First-principles data

Compound & Space group & System & Theory & Remark & Result & lab value \\
\hline
TiGe & Fm-3m & - & DFT (LDA) & - & density of states within about 0.2 eV of the Fermi level 0.310 states/eV per atom; mean Fermi velocity 3.647 10⁵ m/s; shear modulus (Hill average) 35.72 GPa; Young's modulus (Hill average) 98.15 GPa; elastic constant C11 301.1 GPa; elastic constant C12 43.75 GPa & - \\
cubic InN & - & - & GFN1-xTB (tight binding) & - & volume 17.4 Å³/atom & InN (P63mc): volume = 15.39 Å³/atom (diffraction) \\
InGaAl2N4 & P3m1 & - & DFT-PBE & - & volume 12.2 Å³/atom & - \\
CuMgSe2 & R3m, No. 160 & - & DFT (r2SCAN) & - & formation energy -0.73 eV/atom & - \\
GeO4Ti & Cmmm, No. 65 & - & DFT-PBEsol & doubtful & mean electronic relative permittivity 5.975 & - \\
ClCu4I3 & Cm, No. 8 & under +5.4% shear between [001] and [010] & DFT-PBEsol & - & mean distance to the nearest neighbour 2.444 Å; shortest distance from Cl to its first shell of neighbours 2.328 Å; longest distance from Cl to its first shell of neighbours 2.422 Å & - \\
La2O6PbZr & P2_1/c, No. 14 & - & DFT (r2SCAN) & - & hole mass (harmonic mean over directions) 1.665 m_e & - \\
Rh2NiCu & Cm & +1.5% uniaxial strain along [100] & optB88-vdW & - & density of states within about 0.2 eV of the Fermi level 1.440 states/eV per atom; mean Fermi velocity 2.136 10⁵ m/s & - \\